Calculated properties

compound  symmetry  case  functional  remark  V/N [Å³ per atom]  experimental value
Ga3Al2N4P  #160  -  PET-OMAD-S (machine-learned potential)  -  12.4  -
Ca2MgRu2  Immm  -  BEEF-vdW  -  22.5  -
TlSe-type InGaTe2  I4/mcm  -  vdW-DF-cx  -  29.4  -
Cr2GaC MAX phase  #194  uniaxial strain ε = +1% along [0001]  PET-OMat-S (machine-learned potential)  -  11.2  -
V4GaGeC2  #187  -  AM05  -  11.5  -
In2STe2  #44  -  HSE06  -  34.3  -
TiTa2W6  #162  -  EAM (force field)  -  16.5  -
Ga3AlN2As2  #156  -  r²SCAN  -  16.3  -
AgFe2SbTe4  #39  -  r²SCAN  doubtful: it relaxed to a cell whose proportions differ from the given one's by over 8%  31.7  -
ε-Fe3C  -  -  PET-OMat-S (machine-learned potential)  -  10.1  Fe3C (Pnma): volume = 9.68 Å³/atom (180 K, diffraction)
NaCl-type ScSb  -  -  r²SCAN+D3(BJ)-ATM+SOC  -  25.0  volume = 25.05 Å³/atom (diffraction)
Sr4Te3  #166  uniaxial strain ε = -1.6% along [1-100]  PBEsol  -  39.2  -
SiO2  #227  uniaxial strain ε = +3% along [111]  r²SCAN  -  17.1  unstrained SiO2 (Fd-3m): volume = 15.04 Å³/atom (diffraction)
WS2  #187  at p = 3 GPa  LDA+SOC  -  17.9  WS2 (R3m) at ambient pressure: volume = 17.74 Å³/atom (diffraction)
Co3PtNi2  #156  -  EAM (force field)  -  11.7  -
Cs2NaInCl6  Fm-3m  -  PBEsol+U+D3(BJ)  -  27.5  -